Calculations on InPd<sub>5</sub>Mg<sub>4</sub> (P4/mmm, #123) with DFT (r2SCAN) yield a mean net atomic charge of Mg from Bader analysis of 1.58 e, a mean net atomic charge of Pd from Bader analysis of -1.38 e and a mean net atomic charge of In from Bader analysis of 0.57 e.

With DFT (r2SCAN), we obtain for InPd<sub>2</sub>Gd (Fm-3m, #225) an unscreened plasma frequency of 5.39 eV, an rms band velocity at the Fermi level of 6.46 ×10⁵ m/s and a ρ<sub>0</sub> × λ of 11.4 ×10⁻¹⁶ Ω m².

Calculations on rhombohedral Y-Mn-Rh compound Y2MnRh3 (R-3m) with DFT (r2SCAN) yield a main component V<sub>zz</sub> of the EFG tensor at Rh of -8.14 ×10²¹ V/m² and an EFG asymmetry parameter η at the Rh site of 0.94.

Calculations on ilmenite-type cadmium metagermanate with DFT (r2SCAN) yield a main component V<sub>zz</sub> of the EFG tensor at Cd of 3.40 ×10²¹ V/m², an EFG asymmetry parameter η at the Cd site of 0.00, a main component V<sub>zz</sub> of the EFG tensor at Ge of 1.17 ×10²¹ V/m², an EFG asymmetry parameter η at the Ge site of 0.00, a magnitude of C<sub>Q</sub>(Ge) of 5.55 MHz and a highest nuclear quadrupole resonance frequency of germanium of 0.925 MHz.

With DFT (r2SCAN), we obtain for Mn5NiPd6 (Immm) a Mn 3d projected DOS at the Fermi level (states/eV per Mn atom) of 0.17, a Ni 3d projected DOS at the Fermi level (states/eV per Ni atom) of 1.40 and a Pd 4d projected DOS at the Fermi level (states/eV per Pd atom) of 0.14.

Calculations on In<sub>5</sub>AgSe<sub>8</sub> (C2, #5) with r2SCAN+rVV10 yield a hole eff. mass (10° from [101]) of 0.52 m_e, a hole eff. mass (9° from [10−1]) of 0.94 m_e and a hole eff. mass (b direction) of 1.2 m_e.

Calculations on lanthanum oxyorthosilicate (C2/c, #15) with DFT (r2SCAN) yield an electron effective mass m* of 1.30 m_e.

Calculations on rubidium hexafluorocobaltate(III) (P-1, #2) with hybrid DFT (HSE06) yield a theoretical E<sub>g</sub>^dir of 4.23 eV.

Calculations on Al<sub>2</sub>Au<sub>2</sub>Sc (I4/mmm, #139) with DFT (r2SCAN) yield a reflectivity for light of wavelength 450 nm of 56 %, a reflectivity for light of wavelength 550 nm of 54 %, a reflectivity for light of wavelength 633 nm of 54 % and a reflectivity for light of wavelength 650 nm of 54 %.

With DFT (r2SCAN), we obtain for PmSmO2Cl2 (P4mm) a hole effective mass in the ab plane of 1.6 m_e and an effective mass of holes in the c direction of 6.0 m_e.

With DFT (r2SCAN), we obtain for pyromorphite (lead chlorophosphate) a nearest-neighbour P–O distance of 1.53 Å, a nearest-neighbour Pb–O distance of 2.37 Å and a nearest-neighbour Pb–Cl distance of 3.12 Å.

With DFT (r2SCAN), we obtain for Sc<sub>3</sub>GeSe<sub>2</sub> (Immm, #71) a L* value of 68, a CIELAB a* of 1, a CIE b* of 0.00 and a CIELAB chroma of 1.

Calculations on OsNiSrP<sub>2</sub> (I-4m2, #119) with DFT (r2SCAN) yield a DOS(E<sub>F</sub>) (with SOC) of 0.58 per eV per atom.

With r2SCAN+U, we obtain for ZnCuGe<sub>2</sub>O<sub>6</sub> (C2/c, #15) a main component V<sub>zz</sub> of the EFG tensor at Cu of 23.2 ×10²¹ V/m², an EFG asymmetry parameter η at the Cu site of 0.10, a magnitude of C<sub>Q</sub>(Cu) of 124 MHz, a highest nuclear quadrupole resonance frequency of copper of 61.9 MHz, a main component V<sub>zz</sub> of the EFG tensor at Zn of -10.5 ×10²¹ V/m² and an EFG asymmetry parameter η at the Zn site of 0.17.

With r2SCAN + spin-orbit coupling, we obtain for TiMnRb<sub>2</sub>S<sub>4</sub> (Fddd, #70) a magnetic anisotropy constant K of 0.0035 MJ/m³ and a magnetic anisotropy ΔE of 0.0050 meV per magnetic atom.

With r2SCAN+rVV10, we obtain for MnSb4SeS6 (C2/m) a magnetization M of 0.00 μ_B/atom.

With DFT (r2SCAN), we obtain for Zr2CoCuGe2 (P3m1) an onset of interband transitions of 0.51 eV, a solar-weighted absorptance of an optically thick sample of 48 %, a luminous transmittance of a 10 nm thick film of 17 %, a width of the hyperbolic frequency range of 0.00 eV and a mean imaginary dielectric constant ε₂ due to interband transitions at wavelengths of 800 to 2500 nm of 19.

Calculations on SnRh<sub>6</sub>Ba<sub>2</sub>As (R-3, #148) with DFT (r2SCAN) yield a cell volume per atom of 21.0 Å3/atom.

With r2SCAN+U, we obtain for CuFe5(PO4)6 (R3) a formation enthalpy of -2.06 eV per atom.

Calculations on rhombohedral C12H36AlCl3O6S6 (R-3) with DFT (r2SCAN) yield a non-SOC r2SCAN band gap of 4.44 eV.

Calculations on Pt<sub>2</sub>RbS<sub>3</sub> (P-3m1, #164) with r2SCAN+rVV10 shifted to the HSE06 gap yield a refractive index for 589 nm light polarised normal to the c axis of 3.38 and a refractive index n in the crystallographic c direction at λ = 589 nm of 2.49.

Calculations on InMnY<sub>3</sub>S<sub>7</sub> (P6<sub>3</sub>, #173) with DFT (r2SCAN) yield a compression modulus of 56 GPa.

With r2SCAN+rVV10 shifted to the HSE06 gap, we obtain for Mg<sub>2</sub>SrAs<sub>2</sub> (P-3m1, #164) a theoretical E<sub>onset</sub> − E<sub>g</sub> of 0.48 eV, a photon energy hν at the 10 per micron onset of direct absorption of 2.86 eV, a direct absorption coefficient at 589 nm of 0.00 per μm and a maximum theoretical PV efficiency for a 0.5-micrometer-thick absorber (direct absorption only) of 10.4 %.

Calculations on PdCd2In (P63/mmc) with DFT (r2SCAN) yield a Pd 4d projected DOS at the Fermi level (states/eV per Pd atom) of 0.13, a Cd 4d projected DOS at the Fermi level (states/eV per Cd atom) of 0.007, an In 5s projected DOS at the Fermi level (states/eV per In atom) of 0.058 and an In 5p projected DOS at the Fermi level (states/eV per In atom) of 0.50.

With DFT (r2SCAN), we obtain for GaCu<sub>2</sub>TeSe<sub>2</sub> (Cc, #9) a mean Cu Bader volume of 15.4 Å³, a mean Ga Bader volume of 15.8 Å³, a mean Te Bader volume of 33.9 Å³ and a mean Se Bader volume of 28.4 Å³.

Calculations on PuSrGeO<sub>5</sub> (C2/c, #15) with DFT (r2SCAN) yield a nearest-neighbour Ge–O distance of 1.77 Å, a nearest-neighbour Pu–O distance of 2.10 Å and a nearest-neighbour Sr–O distance of 2.43 Å.

Calculations on TaRb<sub>2</sub>Br<sub>6</sub> (Fm-3m, #225) with r2SCAN+rVV10 yield a cell volume per atom of 32.0 Å3/atom.

With r2SCAN shifted to the HSE06 gap, we obtain for apatite-type Os<sub>3</sub>Ba<sub>5</sub>O<sub>15</sub>Cl a zero-frequency electronic refractive index of 2.05, an electronic contribution to the dielectric constant of 4.22, a refractive index at a wavelength of 589 nm of 2.15, a double refraction at long wavelengths of 0.056, a birefringence Δn at 589 nm of 0.068 and a photon energy hν at the 1 per micron onset of direct absorption of 2.46 eV.

Calculations on PdMnHf<sub>2</sub> (Fm-3m, #225) with DFT (r2SCAN) yield an unscreened plasma frequency of 4.60 eV, an rms band velocity at the Fermi level of 3.75 ×10⁵ m/s and a ρ<sub>0</sub> × λ of 9.21 ×10⁻¹⁶ Ω m².

With DFT (r2SCAN), we obtain for yttrium(III) oxide (P2<sub>1</sub>/m, #11) a modulus of rigidity (G) of 51.4 GPa, a Young's modulus E of 138 GPa, a Poisson's ratio of 0.35, a density of 5.47 g/cc, a bulk modulus −V(∂P/∂V) of 150 GPa and a universal anisotropy index (5G_V/G<sub>R</sub> + K<sub>V</sub>/K<sub>R</sub> − 6) of 4.3. As measured, Y2O3 (C-type cubic bixbyite, Ia-3) has a bulk modulus of 147 GPa (powder, high-pressure XRD). As measured, Y2O3 (Ia-3) has a shear modulus of 65 GPa, a Poisson's ratio of 0.3 and a density of 5.055 g/cm³ (single crystal, 207 K). As measured, Y2O3 (bixbyite, Ia-3) has a Young's modulus of 175 GPa.

With r2SCAN+rVV10, we obtain for Tl3SbCl6 (P21/c) a main component V<sub>zz</sub> of the EFG tensor at Sb of -1.14 ×10²¹ V/m², an EFG asymmetry parameter η at the Sb site of 0.19, a magnitude of C<sub>Q</sub>(Sb) of 14.9 MHz and a highest nuclear quadrupole resonance frequency of antimony of 4.44 MHz.

With DFT (r2SCAN), we obtain for orthorhombic gadolinium pyrosilicate (Pnma, #62) a band-gap shift per unit pressure of 46.5 meV/GPa, a theoretical ∂E<sub>g</sub>/∂(ln V) of -5.33 eV, a theoretical volume deformation potential of the minimum direct band gap of -5.34 eV, a d ln M/d ln V of 0.01 and a bulk modulus −V(∂P/∂V) of 115 GPa.